Within evGW0, gahnite (ZnAl2O4) (at the r²SCAN equilibrium geometry) is found to have a calculated smallest direct gap of 7.61 eV. CsCuS6 (space group P-1) was studied in optB88-vdW, where its ΔEf equals -0.40 eV atom⁻¹. As measured, CsBi4Te6 (C2/m) has a = 51.92, b = 4.402, c = 14.512 Å (single crystal, 293 K, single-crystal X-ray diffraction, on the paper's own axes). Within PBE+D3, CsBi4Te6 (space group #12) is found to have a lattice parameter a of 51.641 Å, a lattice parameter b of 4.382 Å, a unit-cell parameter c of 14.408 Å and an interaxial angle β of 101.42 degrees. Experiment gives CoSi2 (Fm-3m) a volume of 12.87 Å³/atom (diffraction). fluorite-type CoSi2 (space group #225) was studied in rev-vdW-DF2, where its mean atomic volume equals 12.7 Å3/atom.